First-principles data

Compound, Space group, Case, measured, Functional, Remark, Result
WCrO4, Cmmm, -, -, PBE+U, -, unit-cell edge length a 6.481 angstrom; unit-cell edge length b 6.604 angstrom; cell length c 3.161 angstrom
ordered Sn0.625Ge0.375O, #44, -, -, HSE06@PBE, -, calculated smallest direct gap 1.093 eV
AlCo2Ti, #123, -, "AlCo2Ti (Fm-3m): formation enthalpy = -220 kJ/mol, or -0.57 eV/atom (powder, 298 K, high-temperature direct synthesis calorimetry)", SevenNet-l3i5 (machine-learned potential), -, E_form -0.58 eV/atom
monoclinic CuF2, -, -4.5% uniaxial deformation along [001], unstrained CuF2 (P21/c): volume = 11.45 Å³/atom (diffraction), MACE-MPA-0 (machine-learned potential), not the ground state, mean atomic volume 12.3 A^3/atom
N3TiVW, #156, -, -, SevenNet-0 (machine-learned potential), without LO-TO splitting, ω_max(Γ) 671 cm-1
Ge2N4Sn, #160, -, -, PET-OMAD-S (machine-learned potential), -, compression modulus 200 GPa
YInN2, P4/mmm, -2% uniaxial strain along [110], -, DFT-PBEsol, doubtful, mean density of states in a window of roughly ±0.2 eV centred on EF 0.032 states/eV per atom
MgO3Ti, #167, -, MgO3Ti (R-3): band gap = 3.7 eV (298 K), optB88-vdW, -, calculated smallest direct gap 2.419 eV
NaS2Ti, #166, -, -, DFT-PBEsol, -, softest optical mode frequency at q = 0 (negative if unstable) 151.9 cm-1
Si4Ti3W, #25, -4.5% uniaxial deformation along [001], -, PET-MAD-S 1.6 (machine-learned potential), -, strain energy per atom 7.841 meV per atom; uniaxial stress (tension positive) -3.052 GPa
NbS4W, #8, -, -, rev-vdW-DF2, -, mean density of states in a window of roughly ±0.2 eV centred on EF 0.453 states/eV per atom
Ta, #229, -, "bulk modulus = 194.2 GPa (298 K, isothermal, ultrasonic)", DFT-PBEsol, -, compression modulus 211 GPa